Simulation summary

Compound, Symmetry, System, Theory, Remark, Result, experimental value
monoclinic HgZn2SSe2, No. 8, "(010) surface, 6.0 Å film", hybrid DFT (HSE06), -, calculated minimum direct band gap 2.437 eV, -
rhombohedral WSTe, No. 160, "2D form, 1 layer", HISS, -, calculated minimum direct band gap 2.233 eV; m_h* (harmonic average over directions) 2.561 m₀, -
orthorhombic SnSeTe, No. 62, "(010) surface, 8.1 Å film", hybrid DFT (HSE06), -, calculated minimum direct band gap 1.045 eV, -
orthorhombic La2WN4, No. 70, -, HISS, -, calculated minimum direct band gap 3.086 eV, -
KBr3, P-1, -, hybrid DFT (HSE06), -, calculated minimum direct band gap 2.315 eV, -
Pb2Sn2HgS5, Cm, -, HISS+SOC, -, calculated minimum direct band gap 0.984 eV, -
monoclinic ordered Al0.8Ga0.2P0.6As0.4, No. 8, -, hybrid DFT (HSE06), -, calculated minimum direct band gap 1.894 eV, -
monoclinic K2TeBr4I2, No. 12, "(001) surface, 19.3 Å film", GAM, -, calculated minimum direct band gap 2.045 eV, -
RbNaTlBi, -, "slab model of the (11-20) surface, about 11 Å thick (on the ordered crystal's own axes), with In for the outermost Na", hybrid DFT (HSE06), -, calculated minimum direct band gap 0.753 eV, -
orthorhombic Sn2ZnO3, No. 59, -, HISS, -, calculated minimum direct band gap 2.394 eV; m_h* (harmonic average over directions) 0.593 m₀, -
hexagonal LiBaBi, No. 194, "(11-20) surface, 9.9 Å film", hybrid DFT (HSE06), -, calculated minimum direct band gap 0.916 eV, -
monoclinic ordered In0.5Ga0.25Al0.25Te, No. 5, "(100) surface, 7.0 Å film", hybrid DFT (HSE06), -, calculated minimum direct band gap 1.858 eV, -
monoclinic ordered Sn0.5Ge0.5Se0.5Te0.5, No. 9, "(010) surface, 4.2 Å film", hybrid DFT (HSE06), -, calculated minimum direct band gap 1.333 eV, -
tetragonal In2Se5, No. 87, -, hybrid DFT (HSE06), -, calculated minimum direct band gap 2.180 eV; m_h* (harmonic average over directions) 0.673 m₀, -
anticotunnite lithium sulfide, -, -, rVV10, -, calculated minimum direct band gap 4.181 eV, -
tetragonal strontium selenate (SrSeO4), No. 88, "(001) surface, 12.1 Å film", HSE03, -, calculated minimum direct band gap 5.480 eV, -
monoclinic Hg2InSe, No. 12, "(010) surface, 10.2 Å film", HSEsol, -, calculated minimum direct band gap 0.414 eV, -
tetragonal MgLa2P2, No. 127, "(101) surface, 10.6 Å film", hybrid DFT (HSE06), -, calculated minimum direct band gap 0.214 eV, -
monoclinic CuGeSiP3, No. 8, "(010) surface, 7.5 Å film", hybrid DFT (HSE06), -, calculated minimum direct band gap 0.599 eV, -
monoclinic ordered Hf0.6Ti0.4SSe, No. 8, "2D form, 1 layer", optB88-vdW, -, calculated minimum direct band gap 0.248 eV, -
Y2SSeH2, P-3m1, "(11-20) surface, 7.5 Å film", hybrid DFT (HSE06), -, calculated minimum direct band gap 2.925 eV, -
tetragonal Li2HgSiSe4, No. 121, -, optB86b-vdW, -, calculated minimum direct band gap 1.357 eV, -
KNa2Sb, -, "(110) film, about 8 Å thick, with Li for the outermost Na", DFT (r2SCAN), -, calculated minimum direct band gap 0.801 eV, -
Sb2SSe2, R-3m, -, DFT-LDA, "doubtful: the k-points may have missed a band edge, or a crossing of bands", calculated minimum direct band gap 0.398 eV, "Sb2SSe2 (alloy, Pnma): band gap 1.25 eV (nanostructure, optical absorption)"